Crystal & Symmetry & System & lab value & Method & Remark & Volume [Å³/atom] \\
\hline
tungsten molybdenum oxide (WMoO$_{4}$) & P-6m2 & - & - & LDA & - & 11.0 \\
CaF2-type NiSi$_{2}$ & - & - & volume 13.17 Å³/atom (diffraction) & PBE & - & 13.5 \\
Be$_{3}$NBi & Pmmm & - & - & PET-OMat-S (machine-learned potential) & - & 13.1 \\
PtNi$_{3}$GeSi$_{3}$ & Pm & - & - & PET-OMat-S (machine-learned potential) & - & 13.3 \\
SrC$_{2}$-II & C2/c & -3% [001] uniaxial strain & unstrained SrC2 (C2/c): volume 19.25 Å³/atom (diffraction) & optB88-vdW & - & 19.1 \\
copper chromium aluminum sulfide (CuCr$_{4}$AlS$_{8}$) & F-43m & - & - & SevenNet-l3i5 (machine-learned potential) & - & 17.7 \\
GaAlNP & P3m1 & P = 6 GPa & - & PBE+D3 & - & 15.1 \\
iron telluride (FeTe) & Fm-3m & - & FeTe (P63/mmc): volume 17.67 Å³/atom (diffraction) & CHGNet 0.3.0 (machine-learned potential) & not the ground state & 18.9 \\
magnesium tin oxide (Mg$_{5}$Sn$_{2}$O$_{7}$) & C2/m & - & - & SevenNet-0 (machine-learned potential) & - & 12.9 \\
intermetallic GdPtHgCd & F-43m & +1.6% [111] uniaxial strain & - & PBE & - & 21.9 \\
strontium titanium oxide (SrTiO$_{3}$) & P6$_{3}$/mmc & - & SrTiO3 (Pm-3m): volume 11.85 Å³/atom (diffraction) & r2SCAN & - & 12.3 \\
BaTaO3 & Pm-3m & - & - & LDA & - & 13.3 \\
lead tin selenide (Pb$_{2}$SnSe$_{3}$) & Pmmm & P = 3 GPa & - & PBEsol & - & 23.7 \\
Zr$_{2}$SiGe & Pmn2$_{1}$ & - & - & PBEsol & - & 17.8 \\
tungsten molybdenum nitride (WMoN$_{2}$) & P6$_{3}$/mmc & - & - & PET-OMAD-S (machine-learned potential) & - & 9.9 \\
scandium gallium aluminum oxide (ScGaAl$_{2}$O$_{6}$) & R3 & - & - & PBEsol & - & 9.4 \\